Simulation summary

With DFT-PBEsol, we obtain for orthorhombic W$_{5}$Co [Cmmm] (-0.75% uniaxial strain along [100]) a volume of 14.9 Å³/atom. With PBEsol+D3(BJ), we obtain for monoclinic Ca$_{4}$SbBr$_{5}$ [C2/m] (+1.5% uniaxial strain along [010]) a mean electron mass of 0.52 m_e. With PET-OMat-S (machine-learned potential), we obtain for alpha-WB a volume of 10.5 Å³/atom. As measured, WB (I41/amd) has a volume of 10.27 Å³/atom (diffraction). With DFT-r2SCAN, we obtain for Ir2NbVO8 [Pmmm] (remark: doubtful: the cell isn't fully relaxed) an energy of formation of -1.85 eV/atom. Calculations on hexagonal Ti$_{2}$FeN [P6$_{3}$/mmc] with PET-OMat-S (machine-learned potential) yield an elastic constant C44 of 36.70 GPa, a Poisson's ratio (Hill average) of 0.303, a longitudinal speed of sound in a polycrystal of 6.312 km/s, a transverse speed of sound in a polycrystal of 3.356 km/s and an elastic Debye temperature of 490.1 K. With DFT (LDA), we obtain for Fe2Co2Al [R-3m] an energy of formation of -0.24 eV/atom. Calculations on LiNCO [R3m] with vdW-DF-cx yield a volume of 10.8 Å³/atom. With HSE06+D3, we obtain for CO2 [P42/mnm] (at 0.5 GPa) a lowest optical phonon at the zone centre (negative if imaginary) of 97.24 cm⁻¹. With DFT-r2SCAN, we obtain for monoclinic Ta$_{3}$WAs$_{4}$ [Pm] a volume of 17.5 Å³/atom. With LAK, we obtain for monoclinic TiWNi$_{2}$Si$_{2}$ [P2$_{1}$/m] (remark: doubtful: it includes the strain energy of another functional's geometry) an energy of formation of -0.52 eV/atom. With DFT-PBEsol, we obtain for orthorhombic ordered InAs$_{0.375}$Sb$_{0.625}$ [C222] (-1.6% uniaxial strain along [100]) (remark: doubtful) an energy relative to the unstrained cell of 1.569 meV/atom. Calculations on monoclinic Ti$_{2}$CdBr$_{4}$ [C2/m] with DFT-PBEsol yield a volume of 27.5 Å³/atom. Calculations on orthorhombic TiWMoCo$_{5}$ [Amm2] with DFT-r2SCAN (remark: doubtful) yield a volume of 12.4 Å³/atom. Calculations on Ba3ZrTi2O9 [Pmm2] (+2% biaxial strain in the (010) plane) with DFT-PBEsol yield a mean electron mass of 0.76 m_e. With PET-OMat-S (machine-learned potential), we obtain for MgAg2MoSe4 [I-4] (remark: not the ground state) a shear modulus (Hill average) of 13.54 GPa, a Young's modulus (Hill average) of 37.19 GPa, an elastic constant C11 of 60.96 GPa, an elastic constant C12 of 42.41 GPa, an elastic constant C13 of 43.74 GPa and an elastic constant C33 of 59.81 GPa. Calculations on rhombohedral Ta$_{2}$VFe$_{3}$ [R$\bar{3}$m] with DFT-PBEsol yield a bulk modulus of 239 GPa. Calculations on M-type LuTaO4 [C2/c] (-1% biaxial strain in the (100) plane) with DFT-r2SCAN (remark: doubtful) yield a mean electron mass of 1.62 m_e. Calculations on Mg6SeS2Te3 [P31m] (-0.5% biaxial strain in the (0001) plane) with DFT-PBEsol yield a volume of 28.0 Å³/atom. Calculations on tetragonal CS$_{2}$ [P4$_{2}$/mnm] with DFT-PBEsol (remark: doubtful: it includes the strain energy of another functional's geometry) yield an energy of formation of 0.37 eV/atom. With r2SCAN+D3(BJ), we obtain for cubic CH$_{4}$ [I$\bar{4}$3m] a computed band gap of 8.51 eV. Calculations on orthorhombic SrNiO$_{2}$ [Cmcm] with DFT-PBEsol yield a volume of 13.0 Å³/atom. In the lab, it shows a volume of 14.34 Å³/atom (diffraction). With DFT-r2SCAN, we obtain for Gd3Al5O12 [Ia-3d] (on the lattice of Gd3Ga5O12) a net moment of 1.05 μB/atom. Calculations on La2Ir3RhGe4 [P-4m2] with DFT-PBEsol yield a reflectance at 589 nm of 48.91 %, a refractive index at 589 nm of 2.732, an extinction coefficient at 589 nm of 2.732, a refractive index at 193 nm of 1.974 and an extinction coefficient at 193 nm of 2.043. With RPA@r2SCAN, we obtain for HfPd5 [Cmmm] an energy of formation of -0.66 eV/atom.